Formula & Symmetry & System & Method & Result & experiment \\
\hline
ZnGeO3 & R-3c & - & HSE06 & computed minimum direct band gap 3.83 eV; ρ 6.55 g/cc; decomposition energy (negative if stable) 124 meV/atom & - \\
La₂C₂I & P3₁21 & - & PBEsol & E_form -0.70 eV atom⁻¹ & - \\
YbZr3Cu2 & P4/mmm & - & PBE & ρ 7.76 g/cc; decomposition energy (negative if stable) 35 meV/atom; cohesion energy 4.67 eV atom⁻¹; N(EF) 0.88 per eV per atom & - \\
NbO₂I & Ama2 & - & a switching path (energies and Berry phases in r2SCAN+rVV10) & ideal switching field 3.0 MV/cm & - \\
Hf₂NbHS₆ & P6₃/mmc & - & r2SCAN+D4 & net magnetization 0.00 Bohr magnetons per atom & - \\
ThGeTe₄ & Cmc2₁ & - & r2SCAN+D4 & electron band mass 0.44 m0 & - \\
Ba3LuSb2O9 & I4/mmm & - & r2SCAN & E_form -2.70 eV atom⁻¹ & - \\
Ba₃SnN & P4/mmm & - & r2SCAN & E_form -0.68 eV atom⁻¹ & - \\
rubidium triiodide (RbI₃) & Pnma & temperature: 300 & r2SCAN+rVV10 & lattice contribution to the thermal conductivity at 300 K, maximized over direction (Boltzmann equation, r2SCAN functional) 0.30 W m⁻¹ K⁻¹; mean κ_lat at 300 K with no phonon–isotope scattering (r2SCAN phonon BTE) 0.27 W m⁻¹ K⁻¹; mean fractional phonon linewidth ⟨Γ/ω⟩ at T = 300 K from vdW-corrected r²SCAN 6.4 %; wave-like tunneling fraction of the lattice thermal conductivity at 300 K from r2SCAN with van der Waals corrections 33 %; Γ_4ph/Γ_total of heat-carrying phonons at 300 K (r2SCAN, BTE) 15 %; MFP below which phonons contribute 50% of κ_lat at 300 K (r²SCAN, BTE) 5.1 nm & - \\
Cu₃BeScTe₄ & P4̄3m & - & r2SCAN & net magnetization 0.00 Bohr magnetons per atom & - \\
Na₆HSe₂Cl & Fm3̄m & - & the Bethe-Salpeter equation (on r2SCAN's bands) & S1 exciton binding energy (BSE) 0.847 eV; energy separation from S1 to the first bright excitonic state 0.000 meV; energy spacing from the lowest singlet exciton (S1) to the first nondark one 0.000 meV; total oscillator strength of the first bright excitonic transition 11.20 per nm³; oscillator strength f of the lowest-energy bright exciton, maximized over light polarization 11.2 per nm³; singlet–triplet exchange splitting of the lowest exciton 249.9 meV & - \\
BiGaO₃ & Pmc2₁ & - & r2SCAN & computed minimum direct band gap 2.70 eV & - \\
Mn₃As₂ & Pn3̄m & - & r2SCAN & electron band mass 1.04 m0 & - \\
Li₂In₃ & P4/mbm & - & r2SCAN, for the best-conducting or the mean polarisation & lowest plasmon energy (best-conducting or mean polarization) 11.20 eV & - \\
TiSiS4 & I-4 & - & HSE06 & computed Eg 2.40 eV & - \\
BaYAu2Si2 & P-3m1 & - & PBEsol & resistivity ρ at 300 K 72.8 μΩ-cm & - \\
Cu3VSe4 & P-43m & - & r2SCAN & ρ 5.32 g/cc; decomposition energy (negative if stable) -126 meV/atom; cohesion energy 3.88 eV atom⁻¹ & - \\
TiSnO4 & C2/m & - & r2SCAN+rVV10 & volume 12.5 Å³ per atom & - \\
CeTh2O4S2 & I4/mmm & - & r2SCAN & ρ 8.26 g/cc; decomposition energy (negative if stable) 19 meV/atom; cohesion energy 7.16 eV atom⁻¹ & - \\
potassium tritelluride (K₂Te₃) & Pnma & - & r2SCAN+rVV10 & volume 36.8 Å³ per atom & volume = 37.70 Å³/atom (diffraction) \\
MgCdGeSe4 & Pnma & gap: G0W0, wavelength: 589, thickness: 500 & G₀W₀@r2SCAN & computed target G0W0 bandgap for the scissors-shifted spectrum 2.37 eV & - \\
SrNi2Ge & R-3m & - & r2SCAN & volume 19.0 Å³ per atom & - \\
silver diphosphide (AgP₂) & P2₁/c & - & r2SCAN & E_form -0.03 eV atom⁻¹ & formation enthalpy = -10.7 kcal/mol (298 K) \\
PtBeSi & F-43m & - & r2SCAN & computed Eg 0.00 eV & - \\